{"compound": "SrAgAs", "space_group": "P6_3/mmc", "method": "HSE06 with spin-orbit coupling", "computed band gap [eV]": 0.36}
{"compound": "copper diphosphide", "space_group": "P2_1/c", "method": "hybrid DFT (HSE06)", "computed band gap [eV]": 1.53, "expt.": "band gap 1.55 eV (optical absorption edge at room temperature)"}
{"compound": "KGaO2", "space_group": "I-42d", "method": "hybrid DFT (HSE06)", "computed band gap [eV]": 4.82}
{"compound": "magnesium selenide", "space_group": "I-43m", "method": "hybrid DFT (HSE06)", "computed band gap [eV]": 3.70, "expt.": "MgSe (zinc blende, F-43m): band gap 4.05 eV (300 K)"}
{"compound": "CaPb2OsO6", "space_group": "P2_1/c", "method": "r2SCAN+rVV10", "computed band gap [eV]": 0.00}
{"compound": "indium(I) tetrafluoroborate", "space_group": "F-43m", "method": "hybrid DFT (HSE06)", "computed band gap [eV]": 5.47}
{"compound": "Na3Li4Cu2Cl11", "space_group": "P-1", "method": "DFT (r2SCAN)", "computed band gap [eV]": 1.33}
{"compound": "K2PdF4", "space_group": "I4/mmm", "method": "hybrid DFT (HSE06)", "computed band gap [eV]": 4.48}
{"compound": "CsNaBa2U2O9", "space_group": "P-3m1", "method": "hybrid DFT (HSE06)", "computed band gap [eV]": 3.77}
{"compound": "CaNiO3", "space_group": "R-3c", "method": "hybrid DFT (HSE06)", "computed band gap [eV]": 0.42}
{"compound": "Li15Lu16AuO32", "space_group": "Pmm2", "method": "hybrid DFT (HSE06)", "computed band gap [eV]": 4.23}
{"compound": "Pt3BrCl5", "space_group": "P1", "method": "hybrid DFT (HSE06)", "computed band gap [eV]": 2.64}